Calculated properties

crystal & space group & case & theory & remark & result & expt. \\
\hline
triclinic AuFeClBr3 & P1 & - & SevenNet-l3i5+D3(BJ) (machine-learned potential) & doubtful: it relaxed to a cell whose proportions differ from the given one's by over 8% & atomic volume 27 Å3/atom & - \\
TiRh & P4/mmm & +3% shear strain between [100] and [001] & LDA & - & density of states within about 0.2 eV of the Fermi energy 1.203 states/eV per atom; average vF 3.613 10⁵ m/s; E_strained − E_unstrained 2.026 meV atom⁻¹; shear stress τ 1.708 GPa & - \\
CoNi7Si2Ge2 & Pm & at 10 GPa & r²SCAN & - & density of states within about 0.4 eV of the Fermi energy 0.424 states/eV per atom & - \\
TiOsFeAl & F-43m & +3.6% biaxial strain in the (001) plane & MACE-MPA-0 (machine-learned potential) & - & E_strained − E_unstrained 41.35 meV atom⁻¹; average in-plane stress (σxx + σyy)/2 (tensile > 0) 12.40 GPa & - \\
trigonal intermetallic ScTaNb & P3m1 & - & MACE-MPA-0 (machine-learned potential) & - & bulk modulus B0 118 GPa & - \\
In2Ga2PAs3 & Cc & P1 order with 58% unlike pairs & PET-MAD-S 1.6 (machine-learned potential) & - & enthalpy of formation -0.4 eV/atom & - \\
cubic intermetallic TiNi3 & Fm-3m & - & LDA & - & atomic volume 11 Å3/atom & TiNi3 (P63/mmc): volume 11.67 Å³/atom (diffraction) \\
hexagonal VGe2 (vanadium germanide) & P6_222 & biaxial ε∥ = -1%, (0001) plane & MGGAC & doubtful: the average over energy may be far from the value at the Fermi level itself, and can even change the other way & density of states within about 0.2 eV of the Fermi energy 0.565 states/eV per atom & - \\
cubic TaGaF3 (tantalum gallium fluoride) & Pm-3m & - & r²SCAN & doubtful: a missing or small moment may come from starting with too little spin, or none & density of states within about 0.4 eV of the Fermi energy 1.064 states/eV per atom & - \\
orthorhombic CO2 & Pbcn & pressurized to 8 GPa & vdW-DF3-opt2 & - & computed bandgap 6.8 eV & - \\
YGaO3 & Pm-3m & on the lattice of LaGaO3 & DD-r²SCANH & - & computed bandgap 4.8 eV & - \\
orthorhombic Au6InSb (gold indium antimonide) & Pmm2 & - & HISS+SOC & - & computed bandgap 0.0 eV & - \\
monoclinic intermetallic Ca3Cu4In2 & C2/m & - & PET-OMAD-S (machine-learned potential) & - & lowest optical phonon frequency at Γ (imaginary shown as negative) 60.77 1/cm & - \\
trigonal Cd4S2SeTe & P3m1 & - & r²SCAN & - & enthalpy of formation -0.7 eV/atom & - \\
tetragonal intermetallic FePd6Au & P4/mmm & - & MACE-MPA-0 (machine-learned potential) & - & atomic volume 15 Å3/atom & - \\
orthorhombic intermetallic CeSn & Cmcm & in the CeGa lattice & PBEsol & doubtful & density of states within about 0.2 eV of the Fermi energy 3.545 states/eV per atom & - \\
trigonal Ca3Mg2Li2P4 (calcium magnesium lithium phosphide) & P-3m1 & - & r²SCAN & - & enthalpy of formation -1.2 eV/atom & - \\
tetragonal InSb (indium antimonide) & P4_2/mnm & - & LDA (VWN) & - & computed bandgap 0.0 eV & InSb (cubic, F-43m): band gap 0.18 eV (300 K) \\
cubic Cs2RbAsF6 & Fm-3m & biaxial ε∥ = -2.4%, (110) plane & r²SCAN & - & E_strained − E_unstrained 5.140 meV atom⁻¹; average in-plane stress (σxx + σyy)/2 (tensile > 0) -1.506 GPa & - \\
monoclinic CsK2TlCl4 (cesium potassium thallium chloride) & P2/m & biaxial ε∥ = +1%, (010) plane & PBEsol & - & strong-absorption onset (α = 10 μm⁻¹) 4.455 eV; reflectivity R(λ = 589 nm) 8.782 %; real refractive index (589 nm) 1.842; optical constant k at λ = 589 nm 0.000; real refractive index (193 nm) 1.614; optical constant k at λ = 193 nm 0.709 & - \\
tetragonal MgAc2O4 (magnesium actinium oxide) & I4/mmm & - & r²SCAN & - & enthalpy of formation -3.5 eV/atom & - \\
Ca2Ga2O5 & Ima2 & +1% biaxial strain in the (001) plane & evGW0@r²SCAN & - & computed bandgap 4.3 eV & - \\
tetragonal KGaSiS4 & I-4 & I-4-type order, 33% pairs of dissimilar atoms & HSE06 & - & mass density 2.399 g/cm^3; ⟨dNN⟩ 2.278 Å; a-axis lattice constant 6.544 Å; c-axis lattice parameter 25.72 Å & - \\
CuSeF & C2/m & - & HSE06+D3(BJ) & - & computed bandgap 0.0 eV & - \\
Nb3W2Mo3 & Immm & +2% biaxial strain in the (001) plane, other dimensions held & HSE06 & - & computed bandgap 0.0 eV & - \\
rhombohedral Si3H12AlN & R3m & - & revPBE0 & - & computed smallest direct gap 6.397 eV & - \\
triclinic C16H11ClO & P1 & biaxial ε∥ = -1%, (001) plane & r²SCAN+D3(BJ) & doubtful & effective mass of electrons 5.83 m₀ & - \\
monoclinic VSn2S4Se2 & Cm & non-spin-polarized & LDA & doubtful: it includes the strain energy of another functional's geometry & ΔE with respect to the FM-initialized state -23.26 meV per V atom & - \\
trigonal TaPtS3Se & P3m1 & - & r²SCAN+rVV10 & - & a-axis lattice constant 3.489 Å; c-axis lattice parameter 11.45 Å; mass density 7.581 g/cm^3; ⟨dNN⟩ 2.449 Å & - \\
Sr2AgCuS2F2 & P-4m2 & - & optB88-vdW & - & effective mass of electrons 0.34 m₀ & - \\
MgZnSn2P4O16 & C2/m & - & r²SCAN & - & enthalpy of formation -2.3 eV/atom & - \\
cubic intermetallic Co7Cu & Fm-3m & - & BEEF-vdW & - & enthalpy of formation 0.1 eV/atom & - \\